{"formula": "Hf2CN", "sg": "Pm", "case": "+2.4% shear strain between [001] and [100]", "xc": "PBE", "electronic density of states near the Fermi level (within about 0.4 eV) [states/eV per atom]": 0.225, "E_strained − E_unstrained [meV per atom]": 4.175, "shear component of the stress tensor [GPa]": 4.538}
{"formula": "Ta2Al3C4", "sg": "P63/mmc", "xc": "r2SCAN+SOC", "electronic density of states near the Fermi level (within about 0.4 eV) [states/eV per atom]": 0.126}
{"formula": "ordered W0.6Mo0.4Si2", "sg": "C2/m", "case": "+3% uniaxial strain along [010]", "xc": "PBE", "electronic density of states near the Fermi level (within about 0.4 eV) [states/eV per atom]": 0.133}
{"formula": "AlCdMg14", "sg": "P-6m2", "xc": "PBE", "electronic density of states near the Fermi level (within about 0.4 eV) [states/eV per atom]": 0.380}
{"formula": "C5Ge3Si5Sn3", "sg": "P3m1", "case": "+2% uniaxial strain along [1-100], other dimensions held", "xc": "revTPSS", "electronic density of states near the Fermi level (within about 0.4 eV) [states/eV per atom]": 0.154}
{"formula": "Ga4Mn", "sg": "Im-3m", "case": "+2.4% biaxial strain in the (001) plane", "xc": "r2SCAN", "electronic density of states near the Fermi level (within about 0.4 eV) [states/eV per atom]": 0.252, "largest atomic spin magnetic moment [Bohr magnetons]": 2.070, "avg. in-plane stress (+ = tension) [GPa]": 4.051, "experimental value": "unstrained Ga4Mn (cubic PtHg4 type, Im-3m): ordered moment = 0.8 μB (for Mn, 1.5 K, neutron powder diffraction)"}
{"formula": "HfN3NbTi", "sg": "P-3m1", "case": "P-3m1 order with 0% unlike pairs", "xc": "MS2", "electronic density of states near the Fermi level (within about 0.4 eV) [states/eV per atom]": 0.388}
{"formula": "HfNb2Si8Ta", "sg": "Imm2", "xc": "r2SCAN", "electronic density of states near the Fermi level (within about 0.4 eV) [states/eV per atom]": 0.379}
{"formula": "Fe3PtPd4Ni4", "sg": "Pmm2", "case": "+2.25% shear strain between [100] and [010]", "xc": "AM05", "electronic density of states near the Fermi level (within about 0.4 eV) [states/eV per atom]": 0.963, "DOS spin polarization near E_F [%]": -57.79, "largest atomic spin magnetic moment [Bohr magnetons]": 3.279}
{"formula": "MgO8Zr4", "sg": "R-3m", "case": "on the lattice of MgTi4O8", "xc": "PBEsol", "electronic density of states near the Fermi level (within about 0.4 eV) [states/eV per atom]": 0.273}
{"formula": "CoNi3Si8", "sg": "Pmmm", "case": "+1.2% uniaxial strain along [001]", "xc": "PBEsol", "remark": "doubtful: the k-mesh, or the interpolation on it, may be too coarse", "electronic density of states near the Fermi level (within about 0.4 eV) [states/eV per atom]": 0.197}
{"formula": "CoGe4Ni2Ru", "sg": "Pm", "case": "+3% biaxial strain in the (001) plane", "xc": "PBE", "electronic density of states near the Fermi level (within about 0.4 eV) [states/eV per atom]": 0.471}
{"formula": "InNaY2Zn8", "sg": "Pmm2", "case": "+1.6% uniaxial strain along [001]", "xc": "PBE", "electronic density of states near the Fermi level (within about 0.4 eV) [states/eV per atom]": 0.481, "E_strained − E_unstrained [meV per atom]": 1.180, "σ_uniaxial (tensile > 0) [GPa]": 1.234}
{"formula": "Hf3Ti3Al6C10", "sg": "P-3m1", "case": "on the lattice of Hf3V3Al6C10", "xc": "PBE", "electronic density of states near the Fermi level (within about 0.4 eV) [states/eV per atom]": 0.117}
{"formula": "Fe3CoPd8", "sg": "P2/m", "xc": "LDA", "electronic density of states near the Fermi level (within about 0.4 eV) [states/eV per atom]": 0.962, "DOS spin polarization near E_F [%]": -50.33, "largest atomic spin magnetic moment [Bohr magnetons]": 3.068}
{"formula": "Se5Te3Ti3W", "sg": "P3m1", "case": "at 2 GPa", "xc": "r2SCAN", "electronic density of states near the Fermi level (within about 0.4 eV) [states/eV per atom]": 0.467}
{"formula": "N6Nb5Zr", "sg": "Cmmm", "case": "at 9 GPa", "xc": "TPSS", "electronic density of states near the Fermi level (within about 0.4 eV) [states/eV per atom]": 0.427}
{"formula": "O5PW", "sg": "Pnma", "case": "+0.5% biaxial strain in the (001) plane", "xc": "PBE", "remark": "doubtful", "electronic density of states near the Fermi level (within about 0.4 eV) [states/eV per atom]": 0.363}
{"formula": "In6N5P", "sg": "P3m1", "case": "+0.8% biaxial strain in the (0001) plane", "xc": "LAK", "electronic density of states near the Fermi level (within about 0.4 eV) [states/eV per atom]": 0.050}
{"formula": "N7Nb2Ti5", "sg": "C2/m", "case": "+2.25% biaxial strain in the (010) plane", "xc": "r2SCAN", "electronic density of states near the Fermi level (within about 0.4 eV) [states/eV per atom]": 0.449}
{"formula": "GeNbO16Zr6", "sg": "C2", "xc": "PBE", "remark": "doubtful", "electronic density of states near the Fermi level (within about 0.4 eV) [states/eV per atom]": 0.200}
{"formula": "ordered Sn0.5Ge0.25Si0.25", "sg": "Pm", "xc": "PBE", "electronic density of states near the Fermi level (within about 0.4 eV) [states/eV per atom]": 0.089}
{"formula": "TaSiC2", "sg": "P3m1", "xc": "RPBE", "electronic density of states near the Fermi level (within about 0.4 eV) [states/eV per atom]": 0.309}
{"formula": "NbNi9Al2", "sg": "P4/mmm", "case": "-1.5% uniaxial strain along [100]", "xc": "PW91", "remark": "doubtful", "electronic density of states near the Fermi level (within about 0.4 eV) [states/eV per atom]": 0.492}